DFT results

NiCuRu (space group P3m1) by PET-OMat-S (machine-learned potential) -> bulk modulus 198 GPa
xenotime-type LuPO₄, at 3 GPa by PBEsol -> bulk modulus 174 GPa [lab value: LuPO4 (I41/amd) at ambient pressure: bulk modulus 169.3 GPa (Hill average of elastic constants measured by Brillouin scattering)]